Calculated properties

YScB2O6 (R-3) | r2SCAN | theoretical Kane energy EP of the lowest direct interband transition 0.19 eV
Hg2MgTe3 (Imm2) | r2SCAN | theoretical electronic band gap 0.58 eV
Ni5La2C3 (P4/mbm) | r2SCAN | atomic volume 13.8 Å3/atom; vs experiment: volume 13.98 Å³/atom (diffraction)
Er4GeTe3 (Cmmm) | r2SCAN | ΔHf -1.46 eV per atom
alpha-ZnP2 (P43212) | HSE06 | electron complexity factor (HSE06) 2.9 | smallest principal electron effective mass (HSE06) 0.83 m_0 | maximum eigenvalue of the electron effective mass tensor at the HSE06 level 0.85 m_0 | HSE06 minimum direct CB1–CB2 splitting near the CBM 0.08 eV | assured electron complexity factor (HSE06) 2.9 | assured electron density-of-states effective mass (HSE06) 1.73 m_0
TlSn2Se3 (Immm), (103) surface | r²SCAN+rVV10 | specific surface energy 0.33 J m⁻²
Cd9Au4 (I4/mmm) | r2SCAN | net magnetization 0.00 μ_B/atom
Nb3B4 (Immm) | r2SCAN | bulk modulus 284 GPa